Calculated properties

## Ta6ZrC7 (R-3m), uniaxial [0001] strain of +2%
r2SCAN results
calculated band gap: 0.00 eV

## AlGaS3 (Cc), biaxial ε_∥ = -1.5%, (001) plane
PBE+D3(BJ) results
calculated band gap: 2.29 eV

## GaBAs2 (R3m)
HSE06@PBE results
calculated band gap: 0.91 eV

## InAlAsBi (Pm), in the InAlAsSb lattice
HSE06 results
calculated band gap: 0.00 eV

## Pb3S2Se (Cmmm)
HSE06@PBE results
remark: doubtful: the cells may differ in a second way, such as a distortion that only some of them made, so their differences needn't come from the stated change
calculated band gap: 0.72 eV

## BiLi2SbO6 (P4/m), at 6 GPa
revPBE results
calculated band gap: 0.21 eV

## CSiO4 (F-43m)
PBE0 results
calculated band gap: 9.01 eV

## aluminium trichloride (C2/m), uniaxial [010] strain of -0.5%
LDA results
calculated band gap: 4.88 eV

## SnRbCsBr2Cl4 (I-4m2)
HSE06@PBE results
calculated band gap: 3.18 eV

## Hg2AsF (R-3m), at 10 GPa
HSE06 results
calculated band gap: 0.00 eV

## TaNbSe2S2I4, sheet, +3% uniaxial strain in its plane, at right angles to a shortest lattice vector, other dimensions held
LDA results
calculated band gap: 1.32 eV

## PbSiGe2 (R3m), -3% biaxial strain in the (11-20) plane, other dimensions held
PBEsol results
calculated band gap: 0.00 eV

## zinc-blende boron monoarsenide
GW (G0W0 from PBE) results
calculated band gap: 1.80 eV
expt.: band gap = 1.83 eV (zincblende, single crystal, UV-Vis transmission)

## VTaSe4 (Cmmm)
vdW-DF results
calculated band gap: 0.00 eV

## Al3AsSb2 (P3m1)
HSEsol results
calculated band gap: 0.90 eV

## Zr3HfC2Ge2 (Cmm2)
PBE results
calculated band gap: 0.00 eV